formula  symmetry  case  method  result  experiment
cubic perovskite SrNbO3  -  under uniaxial strain of -1% in the [110] direction  DFT (PBE)  density of states within about 0.2 eV of the Fermi level 0.251 states/eV per atom; energy relative to the unstrained cell 0.756 meV/atom; uniaxial stress, positive in tension -1.770 GPa  -
CdSiMoO6  P312  ε = +3.6% along [1-100], all other strain components zero  PET-OMat-S+D3(BJ) (machine-learned potential)  energy relative to the unstrained cell 12.74 meV/atom; uniaxial stress, positive in tension 9.633 GPa  -
CdSeO3  Pnma  +1.6% biaxial strain in the (010) plane  DFT (PBE)  volume 15 Å³ per atom  unstrained CdSeO3 (Pnma): volume = 13.43 Å³/atom (298 K, diffraction)
Hg3Zn3SeTe5  P3m1  -  DFT (PBEsol)  volume 30 Å³ per atom  -